r²SCAN+rVV10 run on AuSn2SiAs3 (space group P1) finished: volume = 23.0 Å³/atom
r²SCAN+rVV10 run on ZnSnSe2 (space group Pna21) finished: volume = 25.8 Å³/atom
r²SCAN+rVV10 run on CdTe (cadmium telluride) (space group Pnma) finished: volume = 33.2 Å³/atom [expt.: CdTe (F-43m): volume 34.01 Å³/atom (diffraction)]
HSE06 run on Li6Ni3Fe5CrO15 (space group P-1) finished: volume = 8.9 Å³/atom
r²SCAN+rVV10 run on CuAuGeSe3 (space group P21/c) finished: volume = 22.9 Å³/atom
r²SCAN run on W5Ge4 (space group P21/m), ISPIN = 1 finished: volume = 19.1 Å³/atom
r²SCAN+rVV10 run on Cu2HfRuS5 (space group P63/mmc) finished: volume = 20.0 Å³/atom
r²SCAN run on CoGa2Al6 (space group P-62m) finished: volume = 15.6 Å³/atom
r²SCAN run on Li2B3ON3 (space group Pmm2) finished: volume = 6.3 Å³/atom
r²SCAN run on CoBe4Al (space group F-43m) finished: volume = 8.7 Å³/atom
r²SCAN+rVV10 run on Sc2SnO4 (space group P21/c) finished: volume = 13.9 Å³/atom
r²SCAN+rVV10 run on Tl3GaSb4 (space group I-43m) finished: volume = 27.7 Å³/atom